First-principles data

We ran PBE on rock-salt InP [Fm-3m] and found that its volumetric mass density is 5.698 g/cc, its mean distance to the closest neighbouring atom is 2.770 Å, its lattice constant a is 5.539 Å and its minimum distance from In to any other atom is 2.770 Å. Measurements on InP (F-43m) find a density of 4.79 g/cm³ (theoretical density). We ran PBEsol on tetragonal AgCsO [I4/mmm] (initialized in the I4/m phase) and found that its volumetric mass density is 5.407 g/cc, its mean distance to the closest neighbouring atom is 2.338 Å, its lattice constant a is 10.13 Å, its c-axis lattice parameter is 6.146 Å and its minimum distance from Ag to any other atom is 2.035 Å. When it is measured, a = 10.243, c = 6.168 Å. When AgCsO (KAgO type, I-4) is measured, the density is 5.26 g/cm³ (X-ray density). We ran r2SCAN on CoRu [P63/mmc] and found that its volumetric mass density is 10.67 g/cc, its mean distance to the closest neighbouring atom is 2.576 Å, its lattice constant a is 2.628 Å, its c-axis lattice parameter is 8.328 Å and its average distance from the Ru site to its 12 nearest neighbors is 2.602 Å. When tetragonal MoHfO5 [I4mm] is calculated with r2SCAN, the volumetric mass density is 4.426 g/cc, the mean distance to the closest neighbouring atom is 1.856 Å, the lattice constant a is 5.265 Å, the c-axis lattice parameter is 9.592 Å and the average distance from the Hf site to its 5 nearest neighbors is 2.002 Å. When trigonal Al6P2NAs3 [P31m] is calculated with PBE, the volumetric mass density is 3.225 g/cc, the mean distance to the closest neighbouring atom is 2.215 Å, the lattice constant a is 6.625 Å, the c-axis lattice parameter is 6.267 Å and the first-shell ⟨d⟩ at the Al site is 2.258 Å. When trigonal Sn3Se4Te2 [P-3m1] is calculated with rev-vdW-DF2, the volumetric mass density is 6.125 g/cc, the mean distance to the closest neighbouring atom is 2.814 Å, the lattice constant a is 3.936 Å, the c-axis lattice parameter is 18.74 Å and the average distance from the Sn site to its 6 nearest neighbors is 2.836 Å. We ran PBEsol on orthorhombic Al2MoTi [Amm2] and found that its volumetric mass density is 5.380 g/cc, its mean distance to the closest neighbouring atom is 2.718 Å, its lattice constant a is 2.736 Å, its lattice parameter b is 5.460 Å, its c-axis lattice parameter is 24.52 Å and its average distance from the Mo site to its 12 nearest neighbors is 2.776 Å. When orthorhombic HfZrO4 [Cmmm] is calculated with PBEsol, the volumetric mass density is 7.368 g/cc, the mean distance to the closest neighbouring atom is 2.080 Å, the lattice constant a is 6.827 Å, the lattice parameter b is 6.842 Å, the c-axis lattice parameter is 3.220 Å and the average distance from the Hf site to its 6 nearest neighbors is 2.080 Å.